DFT-PBE predicts that rhombohedral ScGaAl₂O₆ in R3, no. 146 (biaxially strained by +4.5% in the (0001) plane, cell otherwise fixed) has a mean distance to the nearest neighbour of 1.981 Å, a shortest distance from Ga to its first shell of neighbours of 1.994 Å and a longest distance from Ga to its first shell of neighbours of 2.258 Å.

vdW-DF2 predicts that trigonal MgSnO₂ in P3m1, no. 156 (remark: doubtful: it includes the strain energy of another functional's geometry) has an energy of formation of -1.94 eV per atom.

HSE06@PBE gives trigonal Zn₃SSe₂ in P3m1, no. 156 (ε_[11̄00] = +1%, uniaxial) a calculated smallest direct gap of 2.441 eV.

DFT-PBEsol gives monoclinic ScAl₂N₃ in Cm, no. 8 a calculated smallest direct gap of 3.024 eV.

DFT-PBE gives trigonal In₂GaPAs₂ in P3m1, no. 156 a volume of 26.7 Å³ per atom.

AM05 predicts that a 2D slab of Sc₂Sb₂S₃Te₂Se has a hole mass (harmonic mean over directions) of 0.185 m_e.

GFN1-xTB (tight binding) predicts that cubic WS₂ (tungsten disulfide) in Pa3̄, no. 205 (at p = 3 GPa) has a density of states within about 0.4 eV of the Fermi level of 1.210 states/eV per atom and an enthalpy relative to the R3m structure of 463.0 meV/atom.

DFT-PBEsol predicts that orthorhombic SnPbGe₂ in Pmm2, no. 25 (+3% [010]/[100] shear strain) has a density of states within about 0.2 eV of the Fermi level of 0.194 states/eV per atom, a mean Fermi velocity of 5.649 10⁵ m/s, an energy relative to the unstrained cell of 1.257 meV/atom and a shear stress of 0.443 GPa.

PET-MAD-S 1.6 (machine-learned potential) gives rhombohedral Cu₃NbSe₃S in R3m, no. 160 (biaxially strained by +2% in the (112̄0) plane) a volume of 22.8 Å³ per atom.

Experiment gives PbS (Fm-3m) a volume of 25.86 Å³/atom (120 K, diffraction). DFT-PBEsol predicts that galena (lead sulfide) in Fm3̄m, no. 225 has a volume of 25.7 Å³ per atom.

DFT-PBEsol predicts that CoNi2Si6 in Immm has a longest distance from Ni to its first shell of neighbours of 2.328 Å.

PET-OMat-S (machine-learned potential) predicts that HfTiO4 in P-421m has a volume of 11.7 Å³ per atom.

DFT-r2SCAN gives trigonal WSnSe₄ in P3m1, no. 156 a density of states within about 0.2 eV of the Fermi level of 0.245 states/eV per atom.

SCAN predicts that trigonal ZrNb₃Si₂C₆ in P3m1, no. 156 has a calculated band gap of 0.00 eV.

DFT-HSE06 gives tetragonal ordered In₀.₈₇₅Al₀.₁₂₅P in P4̄2m, no. 111 a calculated smallest direct gap of 1.685 eV.

DFT-r2SCAN predicts that L12 PdCu3 in Pm-3m (remark: doubtful) has a mean Fermi velocity of 7.299 10⁵ m/s.

DFT-PBEsol predicts that a 2D slab of AgBiPCl (in-plane strain: +1%, biaxial) (remark: doubtful) has an ionization potential of 4.00 eV.

vdW-DF-cx predicts that Ta2VC3 in P-6 has a volume of 11.1 Å³ per atom.

DFT-PBEsol gives TaP in P-6m2 (-0.75% biaxial strain in the (11-20) plane) a volume of 15.4 Å³ per atom.

DFT-PBEsol gives tetragonal Ba₂LiGaO₄ in P4/mmm, no. 123 an energy of formation of -2.22 eV per atom.

optB88-vdW gives orthorhombic AuCoSn₈ in C222, no. 21 an energy of formation of -0.07 eV per atom.

HSE06@PBE predicts that a sheet of Sb2Se3 has a calculated band gap of 0.98 eV.

DFT-PBE gives monoclinic SnCSi₂O₈ in C2, no. 5 (biaxially strained by -1.5% in the (010) plane) an energy relative to the unstrained cell of 1.956 meV/atom and a mean in-plane stress, positive in tension of -1.327 GPa.

DFT-r2SCAN gives trigonal ordered In₀.₅Al₀.₅N in P3m1, no. 156 a mean electron mass of 0.18 electron masses.